First-principles data

NiAs-type TiTe [P63/mmc], at 3 GPa by r2SCAN meta-GGA => atomic volume 20.7 Å³/atom; vs lab value: TiTe (P63/mmc) at ambient pressure: volume = 20.34 Å³/atom (diffraction)
tetragonal barium difluoride [P4/nmm] by DFT (PBEsol) => arithmetic mean of the Voigt and Reuss shear moduli 21.73 GPa, modulus of elasticity (Hill average) 57.81 GPa, elastic stiffness c11 89.22 GPa, elastic stiffness c12 22.29 GPa, elastic stiffness c13 46.84 GPa; vs lab value: BaF2 (Fm-3m): shear modulus = 25 GPa, Young's modulus = 65 GPa
monoclinic Mo3SSe5 [Cm], -0.75% biaxial strain in the (001) plane by rev-vdW-DF2 => theoretical direct gap E_g,dir 1.346 eV
tetragonal N2YZr [P4/mmm] by RPA@r²SCAN => E_f -1.85 eV atom⁻¹